{"compound": "Th2AsPTe2", "space_group": "P-4m2", "method": "r²SCAN", "formation enthalpy [eV atom⁻¹]": -1.4}
{"compound": "trigonal tungsten molybdenum nitride WMoN₂", "space_group": "No. 156", "system": "+1.5% biaxial strain in the (11-20) plane, other dimensions held", "method": "SevenNet-0 (machine-learned potential)", "strain-induced change in total energy [meV atom⁻¹]": 11.30, "average in-plane normal stress (+ tensile, − compressive) [GPa]": 9.688}
{"compound": "ScTaO4", "space_group": "Pc", "system": "-2% biaxial strain in the (010) plane", "method": "SevenNet-0 (machine-learned potential)", "cell volume per atom [Å³/atom]": 11}
{"compound": "orthorhombic In₃AlSb₂P₂", "space_group": "No. 38", "method": "PBEsol+D3", "remark": "doubtful: it includes the strain energy of another functional's geometry", "formation enthalpy [eV atom⁻¹]": -0.1}
{"compound": "trigonal In₄Se₃S", "space_group": "No. 156", "method": "LDA", "remark": "doubtful: it includes the strain energy of another functional's geometry", "formation enthalpy [eV atom⁻¹]": -0.5}
{"compound": "hexagonal intermetallic WRu₃", "space_group": "No. 194", "method": "PW91", "DOS near E_F (about ±0.2 eV) [states/eV per atom]": 1.021}
{"compound": "rutile tin dioxide", "space_group": "No. 136", "method": "MS2", "cell volume per atom [Å³/atom]": 12, "lab value": "volume = 11.92 Å³/atom (diffraction)"}
{"compound": "hexagonal CdSiN₂", "space_group": "No. 187", "method": "SevenNet-0 (machine-learned potential)", "formation enthalpy [eV atom⁻¹]": 0.6}
{"compound": "Zn₂PI", "system": "freestanding sheet", "method": "PBE+D3(BJ)", "computed band gap E_g [eV]": 1.2}
{"compound": "orthorhombic AgH₂AlCO₅", "space_group": "No. 74", "method": "r²SCAN+D3(BJ)", "remark": "doubtful: it includes the strain energy of another functional's geometry", "formation enthalpy [eV atom⁻¹]": -1.6}
{"compound": "orthorhombic hafnium niobium oxide HfNbO₄", "space_group": "No. 18", "method": "r²SCAN", "ρ [g cm⁻³]": 7.739, "average distance from each atom to its closest neighbor [Å]": 1.995, "cell parameter a [Å]": 4.799, "b lattice parameter [Å]": 5.252, "c-axis lattice parameter [Å]": 5.711, "mean Nb-site bond distance (CN = 6) [Å]": 2.059}
{"compound": "triclinic BaFe₂P₂O₈", "space_group": "No. 2", "method": "PBE+U", "formation enthalpy [eV atom⁻¹]": -2.6}
{"compound": "orthorhombic intermetallic NbIr", "space_group": "No. 51", "method": "GGA-PBE", "cell volume per atom [Å³/atom]": 16, "lab value": "NbIr (P4/mmm): volume = 15.65 Å³/atom (diffraction)"}
{"compound": "NiSi", "space_group": "Pmmn", "system": "at 8 GPa", "method": "GFN1-xTB (tight binding)", "remark": "doubtful: it relaxed to a cell whose proportions differ from the given one's by over 8%; without LO-TO splitting", "maximum zone-center phonon frequency (no LO-TO splitting) [cm⁻¹]": 355, "lab value": "NiSi (Pnma): highest zone-centre phonon = 398 cm⁻¹ (film, Raman scattering at room temperature)"}
{"compound": "TiNi2In", "space_group": "Fm-3m", "method": "LAK", "cell volume per atom [Å³/atom]": 15}
{"compound": "H₂MnO₂", "system": "freestanding sheet, -1% biaxial strain in its plane", "method": "PBE+D2", "net spin moment [μB per atom]": 1.0}
{"compound": "WSeO₆", "system": "freestanding sheet", "method": "GGA-PBE", "remark": "doubtful", "E_vac − E_F [eV]": 8.6}
{"compound": "TiNb4CN4", "space_group": "C2/m", "method": "PET-OMat-S (machine-learned potential)", "remark": "without LO-TO splitting", "maximum zone-center phonon frequency (no LO-TO splitting) [cm⁻¹]": 706}
{"compound": "Ga4AlBN6", "space_group": "Cm", "method": "MACE-MPA-0 (machine-learned potential)", "cell volume per atom [Å³/atom]": 10}
{"compound": "tetragonal sodium cesium selenide NaCsSe", "space_group": "No. 129", "method": "GGA-PBEsol", "computed smallest direct gap [eV]": 1.534}
{"compound": "rhombohedral barium germanate", "space_group": "No. 155", "method": "GGA-PBE", "remark": "doubtful", "cell parameter a [Å]": 6.074, "mean Ba-site bond distance (CN = 3) [Å]": 2.450}
{"compound": "monoclinic AgSbCl₄", "space_group": "No. 12", "system": "+3% biaxial strain in the (100) plane", "method": "PBE+D3(BJ)", "cell volume per atom [Å³/atom]": 28}
{"compound": "triclinic Ga₃Al₃AsP₅", "space_group": "No. 1", "system": "+3% shear strain between [100] and [001]", "method": "PBE+D3(BJ)", "computed band gap E_g [eV]": 1.4}
{"compound": "rhombohedral chromium manganese silicide Cr₃MnSi₄", "space_group": "No. 146", "system": "+1.6% biaxial strain in the (0001) plane, other dimensions held", "method": "LAK", "DOS near E_F (about ±0.2 eV) [states/eV per atom]": 0.489, "spin polarization around the Fermi energy [%]": 9.58}